DFT results

Task: estimate the r²SCAN+U result for triclinic V₄Al₃NiO₁₆ in P-1.
Answer: theoretical electronic band gap 0.77 eV

Task: estimate the DFT-HSE06 result for triclinic V₂Cr₂Tl₃KCl₁₀F₂ in P1.
Answer: theoretical min. direct gap 3.39 eV and theoretical band gap including spin-orbit coupling 3.31 eV

Q: What does revTPSS give for tetragonal AlGa in P4/nmm?
A: The enthalpy of formation is -0.01 eV per atom.

Task: estimate the DFT-r2SCAN result for monoclinic Zn₂BeSi₃As₆ in C2.
Answer: r2SCAN-calculated ε_inf 10.56

Q: What does r²SCAN+rVV10 give for orthorhombic DyLaO₂Cl₂ in Pmma?
A: The K_0 is 86 GPa.

Q: What does r²SCAN+U give for monoclinic TiMn₅Ca₆O₁₈ in P2₁/c?
A: The mass density is 4.51 g/cm^3 and the signed distance to the hull of all other phases (positive above) is 7 meV per atom.

Q: What does r²SCAN+rVV10 give for Cd6Te5S in Cm?
A: The shear elastic modulus is 14 GPa and the modulus of elasticity is 38 GPa.

Task: estimate the DFT-r2SCAN result for orthorhombic SnAu₂BaS₄ in I222.
Answer: enthalpy of formation -0.88 eV per atom

As measured, Cu2ZnGeS4 (I-42m) has a band gap of 2.25 eV (stannite, 300 K, direct) and a density of 4.354 g/cm³ (stannite, 300 K, X-ray).
Q: What does B3LYP give for stannite CZGeS?
A: The theoretical min. direct gap is 1.74 eV, the mass density is 4.12 g/cm^3 and the signed distance to the hull of all other phases (positive above) is 7 meV per atom.

Experiment gives TmVO4 (I41/amd) a volume of 12.66 Å³/atom (diffraction).
Task: estimate the DFT-r2SCAN result for scheelite-type thulium orthovanadate.
Answer: cell volume per atom 11.3 Å3/atom

Task: estimate the r²SCANh result for Li3Pr4ScMo8O32 in C2.
Answer: cell volume per atom 12.8 Å3/atom

Task: estimate the DFT-r2SCAN result for hexagonal TaSnN₂ in P6₃/mmc.
Answer: shear elastic modulus 100 GPa and modulus of elasticity 253 GPa

When GaS (3-layer polytype, R-3m) is measured, the band gap is 2.55 eV (film, room-temperature photoluminescence).
Task: estimate the DFT-HSE06 result for rhombohedral GaS (gallium monosulfide) in R-3m.
Answer: theoretical min. direct gap 2.58 eV

Q: What does DFT-r2SCAN give for Ru4GaAl4Ge in Amm2?
A: The K_0 is 197 GPa.

Task: estimate the DFT-r2SCAN result for monoclinic GaScSrGeO₆ in P2₁/c.
Answer: theoretical electronic band gap 4.34 eV

Task: estimate the DFT-r2SCAN result for Ba2Y2Sc6In2Al2O3 in I4/mmm.
Answer: shear elastic modulus 35 GPa and modulus of elasticity 85 GPa

Q: What does DFT-r2SCAN give for the (310) surface of Zr3Pt2CuIn2Sb in Cm (remark: may be polar)?
A: The E_surf is 1.79 J/m².

Task: estimate the DFT-r2SCAN result for the (110) surface of BaPdO2 in Cmcm.
Answer: E_surf 0.51 J/m²

Q: What does DFT-HSE06 give for SrPdO3 in Pnma?
A: The theoretical electronic band gap is 3.23 eV.

Q: What does DFT-r2SCAN give for cubic Al₄Ni₅Si₄ in P-43m?
A: The K_0 is 167 GPa.

Task: estimate the DFT-r2SCAN result for the (0001) surface of Ni20As17Te8 in P-3m1 (no spin).
Answer: E_surf 0.05 J/m²

Q: What does DFT-r2SCAN give for triclinic In₃Bi₂O₅F₅ in P-1?
A: The shear elastic modulus is 42 GPa and the modulus of elasticity is 111 GPa.

Q: What does DFT-r2SCAN give for orthorhombic Nb₆La₄O₁₉ in I222?
A: The cell volume per atom is 12.9 Å3/atom.

Task: estimate the r²SCAN+rVV10 result for triclinic La₆Ge₆V₅S₂₂ in P-1.
Answer: cell volume per atom 21.0 Å3/atom